Compound  Space group  Case  Functional  Remark  Result  observed
4H-Ge  -  P63/mmc symmetry prior to optimization  PET-MAD-S 1.6 (machine-learned potential)  -  volume 23.0 Å³ per atom  Ge (Fd-3m): volume = 22.64 Å³/atom (298 K, diffraction)
tetragonal Ba2InVO6 (barium indium vanadium oxide)  P4/mmm  -  PET-OMAD-S (machine-learned potential)  -  bulk modulus 139 GPa  -
rock-salt LiCl  Fm-3m  +1% biaxial strain in the (001) plane  WC  -  mean electron effective mass 0.46 electron masses  -
thiogallate-type Al2CdS4  -  -1% biaxial strain parallel to (110)  PET-MAD-S 1.6+D3(BJ) (machine-learned potential)  -  energy relative to the unstrained cell 1.251 meV/atom; mean in-plane stress, positive in tension -0.910 GPa  -
NiAs-type CrSb  P63/mmc  P = 10 GPa  DFT-PBEsol  -  lowest optical phonon at the zone centre (negative if imaginary) 165.1 cm⁻¹  -
orthorhombic ScBaO2I  Cmcm  -  DFT-HSE06  -  theoretical smallest direct gap 4.162 eV  -
D023 Al3Hf  I4/mmm  (100) plane strained biaxially by +2.25%, remaining dimensions unchanged  DFT-PBE  -  density of states within about 0.2 eV of the Fermi level 0.292 states/eV per atom; energy relative to the unstrained cell 13.15 meV/atom; mean in-plane stress, positive in tension 5.189 GPa  -
SnSi3C4  P-43m  -3.6% uniaxial strain along [111], other dimensions held  DFT (LDA)  without LO-TO splitting  highest zone-center phonon frequency 834 cm⁻¹  -
monoclinic CoBa2P2O8  C2/m  -  PBE+U  -  volume 16.6 Å³ per atom  CoBa2P2O8 (P21/c): volume = 14.55 Å³/atom (diffraction)
trigonal ZnHgSSe  P3m1  -  vdW-DF2  -  volume 27.7 Å³ per atom  -
SiSe2  I-42d  on the lattice of GeSe2  PBE0@PBE  -  theoretical band gap 4.11 eV  unstrained SiSe2 (phase not stated): band gap = 2.4 eV
wurtzite LaN  P63mc  -  DFT-r2SCAN  -  elastic constant C33 81.16 GPa; elastic constant C44 40.17 GPa; Poisson's ratio (Hill average) 0.391; longitudinal speed of sound in a polycrystal 4.487 km/s; transverse speed of sound in a polycrystal 1.900 km/s; elastic Debye temperature 228.5 K  LaN (Fm-3m): Debye temperature = 300 K (calorimetric)
tetragonal Fe4Co3Mn intermetallic  P4/mmm  -  LAK  -  net magnetic moment 2.46 μB per atom  -
rhombohedral Sn3Si5 (tin silicide)  R3m  +1.6% biaxial strain parallel to (0001)  DFT (LDA)  -  density of states within about 0.2 eV of the Fermi level 0.036 states/eV per atom; energy relative to the unstrained cell 5.898 meV/atom; mean in-plane stress, positive in tension 2.361 GPa  -
monoclinic Au2InGaO4 (gold indium gallium oxide)  C2/m  -2% strain applied along the [001] axis  DFT-r2SCAN  -  lattice constant a 12.48 Å; lattice constant b 3.174 Å; lattice constant c 5.385 Å; density 10.09 g/cm³; mean distance to the nearest neighbour 2.033 Å; shortest distance from Ga to its first shell of neighbours 1.966 Å  -
cubic Fe4Co3Pd intermetallic  Im-3m  -  SevenNet-l3i5 (machine-learned potential)  -  bulk modulus 187 GPa  -
trigonal SbBN2  P3m1  -  vdW-DF  -  density of states within about 0.2 eV of the Fermi level 0.289 states/eV per atom; mean Fermi velocity 3.526 10⁵ m/s  -
tetragonal Ba2PbSnO6 (barium lead tin oxide)  P4/mmm  -  DFT-r2SCAN  -  lattice constant a 5.963 Å; lattice constant c 4.215 Å; density 7.718 g/cm³; mean distance to the nearest neighbour 2.256 Å  -
orthorhombic Mo3ReS8 (molybdenum rhenium sulfide)  Imm2  -  GFN1-xTB (tight binding)  doubtful: it relaxed to a cell whose proportions differ from the given one's by over 8%; without LO-TO splitting  highest zone-center phonon frequency 401 cm⁻¹  -
rhombohedral Zn3InGaO6 (zinc indium gallium oxide)  R3m  +3.6% biaxial strain parallel to (0001)  DFT-PBEsol  -  lattice constant a 3.412 Å; lattice constant c 40.12 Å; density 5.871 g/cm³; mean distance to the nearest neighbour 1.977 Å; shortest distance from In to its first shell of neighbours 2.217 Å; longest distance from In to its first shell of neighbours 2.227 Å  -
tetragonal HfTiZr2O8 (hafnium titanium zirconium oxide)  I-42m  +1.5% biaxial strain parallel to (110)  GW (G0W0@PBE)  -  theoretical band gap 5.28 eV  -
Mg4Sn3SiAs8  P3m1  -  DFT-PBE  -  bulk modulus 44 GPa  -
hexagonal NbC2 (niobium carbide)  P6/mmm  in the NbB2 lattice  DFT-PBEsol  -  density of states within about 0.2 eV of the Fermi level 0.505 states/eV per atom; mean Fermi velocity 7.658 10⁵ m/s; Drude plasma energy (mean over directions) 9.881 eV; Drude plasma energy (in the basal plane) 9.920 eV; Drude plasma energy (along c) 9.801 eV; resistivity times mean free path, ρλ (mean over directions) 4.334 10⁻¹⁶ Ω m²  -
trigonal ScAlN2 (scandium aluminum nitride)  P3m1  -0.75% strain applied along the [0001] axis  rev-vdW-DF2  -  theoretical band gap 3.20 eV  -